Calculated properties

When hexagonal SiSn (P63mc) (-1% biaxial strain parallel to (0001)) is calculated with r²SCAN, the volume is 27 Å³ per atom. We ran r²SCAN on half-Heusler TiPtGe (F-43m) and found that its volume is 18 Å³ per atom. We ran r²SCAN on ZnAl2Se4 (P-42m) (+0.75% uniaxial strain along [110]) and found that its volume is 24 Å³ per atom. When unstrained ZnAl2Se4 (I-4) is measured, the volume is 23.58 Å³/atom (diffraction). We ran PBEsol on kesterite Cu2ZnSnS4 (-2.4% biaxial strain parallel to (001)) and found that its volume is 19 Å³ per atom. In the lab, unstrained Cu2ZnSnS4 (I-4) shows a volume of 20.02 Å³/atom (293 K, diffraction). When rhombohedral SnZrCl6 (R-3) is calculated with LDA, the volume is 25 Å³ per atom. When Au (Im-3m) is calculated with OFR2, the volume is 17 Å³ per atom. In experiments on Au (Fm-3m), the volume is 16.88 Å³/atom (293 K, diffraction). We ran r²SCAN on orthorhombic HgMg4Se4Te (Imm2) and found that its volume is 28 Å³ per atom. When trigonal Si5C (P3m1) (+1.6% biaxial strain parallel to (0001)) is calculated with r2SCAN+rVV10, the volume is 17 Å³ per atom. We ran SevenNet-l3i5 (machine-learned potential) on tetragonal BeTe (P42/mnm) (-2% uniaxial strain parallel to [110]) and found that its volume is 24 Å³ per atom. We ran r²SCAN on orthorhombic NbWTi2Si4 (Pmm2) and found that its volume is 15 Å³ per atom. When Zr3MoIr2 (Cmmm) is calculated with mBEEF, the volume is 18 Å³ per atom. When monoclinic Rh4AlGaSi4 (C2/m) is calculated with PBEsol, the volume is 14 Å³ per atom. We ran PBEsol on rhombohedral Al2In2GaN5 (R-3m) and found that its volume is 10 Å³ per atom. We ran PET-OMat-S (machine-learned potential) on tetragonal LaAu2Si2 (I4/mmm) and found that its volume is 20 Å³ per atom. Measurements on LaAu2Si2 (I4/mmm) find a volume of 19.15 Å³/atom (diffraction). We ran TM on tetragonal CdSb2 (I4122) and found that its volume is 30 Å³ per atom. We ran PBEsol on trigonal MgPd3Ag2 (P-3m1) and found that its volume is 16 Å³ per atom.